PBEsol run on Co-Ga compound Co3Ga (Pm-3m, no. 221), ε_biax = +2% in the (001) plane, all other strains zero finished: net magnetization = 1.0 μ_B/atom
N12 run on Fe-Co-Pt compound Fe4Co3Pt (I4/mmm, no. 139) finished: net magnetization = 2.0 μ_B/atom
HSE06 run on iron palladium phosphide (FePdP) (P4/nmm, no. 129) finished: net magnetization = 0.6 μ_B/atom
MS-B86bl run on titanium lead oxide (Ti3PbO) (Pm-3m, no. 221), cell parameters taken from Ti3SnO finished: net magnetization = 0.6 μ_B/atom
WC run on Fe-Pt-Pd compound Fe2Pt3Pd2 (C2/m, no. 12), parallel (FM) spin order finished: net magnetization = 1.0 μ_B/atom
r2SCAN run on AgMnInTe3 (Cm), spins 120° spiral finished: net magnetization = 0.0 μ_B/atom
rMS-RPBEl run on lanthanum nickel oxide (LaNi2O4) (I4_1/a, no. 88) finished: net magnetization = 0.1 μ_B/atom
PBEsol+SOC run on Ta-Ti-Co-In compound TaTiCoIn (P4mm, no. 99) finished: net magnetization = 0.2 μ_B/atom
rev-vdW-DF2 run on iron(II) metasilicate (FeSiO3) (Pmma, no. 51) (remark: doubtful: it relaxed to a cell whose proportions differ from the given one's by over 8%) finished: net magnetization = 0.8 μ_B/atom
r2SCAN run on titanium copper silver fluoride (TiCuAgF8) (P3m1, no. 156) finished: net magnetization = 0.1 μ_B/atom
PBEsol run on HfZr3Co4Pd4In4 (P-43m), on the lattice of HfZr3Co4Ni4In4 finished: net magnetization = 0.2 μ_B/atom
TASK run on iron cobalt boride (FeCo2B) (Pnma, no. 62), biaxially strained by +1% in the (100) plane (remark: doubtful: the run may have ended in a false, metastable or unconverged electronic or spin state) finished: net magnetization = 1.4 μ_B/atom
HLE17 run on Pt-Pd-Fe compound Pt3PdFe4 (P4mm, no. 99) finished: net magnetization = 1.7 μ_B/atom
r2SCAN run on Ti3Cr5 (Im-3m) (remark: doubtful) finished: net magnetization = 0.7 μ_B/atom
PBEsol run on chromium mercury oxide (CrHgO2) (R-3m, no. 166), collinear uudd ordering finished: net magnetization = 0.0 μ_B/atom
r2SCAN run on Cr-Co compound Cr2Co3 (I4/mmm, no. 139) (remark: doubtful) finished: net magnetization = 0.6 μ_B/atom
TM run on rutile molybdenum(IV) oxide (P4_2/mnm, no. 136), biaxially strained by +1.5% in the (110) plane finished: net magnetization = 0.7 μ_B/atom
SOGGA11 run on Co-Pt compound CoPt3 (C2/m, no. 12), parallel (FM) spin order finished: net magnetization = 0.7 μ_B/atom [experiment: Co0.25Pt0.75 (Pm-3m): saturation moment per atom = 0.7 μB]
v2-sregTM run on Mn-Mo compound MnMo7 (P4/mmm, no. 123), ε_biax = +1.6% in the (100) plane, all other strains zero (remark: doubtful: the run may have ended in a false, metastable or unconverged electronic or spin state) finished: net magnetization = 0.2 μ_B/atom
r2SCAN run on Fe-Pt-Ni compound FePt6Ni (P4/mmm, no. 123), ε_biax = +2% in the (001) plane, all other strains zero finished: net magnetization = 0.6 μ_B/atom
PBEsol run on Au-Co compound Au5Co (Cmmm, no. 65) finished: net magnetization = 0.3 μ_B/atom
r2SCAN run on Ta-Co compound TaCo2 (Fd-3m, no. 227), external pressure of 3 GPa finished: net magnetization = 1.0 μ_B/atom
r2SCAN run on Ni-Zn-Ga compound Ni9ZnGa2 (P4/mmm, no. 123) finished: net magnetization = 0.3 μ_B/atom
PBEsol run on yttrium cobalt fluoride (YCoF6) (R-3, no. 148) finished: net magnetization = 0.5 μ_B/atom